First-principles data

We ran r2SCAN on Cs3B6H12Se4Br (P63mc) and found that its electronic dielectric constant is 3.08, its ε0 − ε∞ is 2.62, its index of refraction is 1.76, its birefringence is 0.000, its below-bandgap Fresnel reflectance is 0.075 and its electronic polarizability is 43.3 Å³ per formula unit.
When Ag2CaS4Sn (#121) is calculated with r²SCAN+rVV10 and r²SCAN, the largest thickness-shear coupling k² is 17.6 %, the thin-film piezo coefficient e31f (max.) is 0.68 C/m² and the highest piezoelectric harvester figure of merit is 5.8 GPa.
When BiCoIrO6 (P42nm) is calculated with r²SCAN+U, the mean force-constant self-term for Bi is 322 N/m, the mean force-constant self-term for Co is 183 N/m, the mean force-constant self-term for Ir is 660 N/m and the mean force-constant self-term for O is 203 N/m.
We ran r2SCAN on BaMg2O7Si2 (#15) and found that its volume is 13.2 Å³/atom. In the lab, BaMg2O7Si2 (C2/c) shows a volume of 13.19 Å³/atom (diffraction).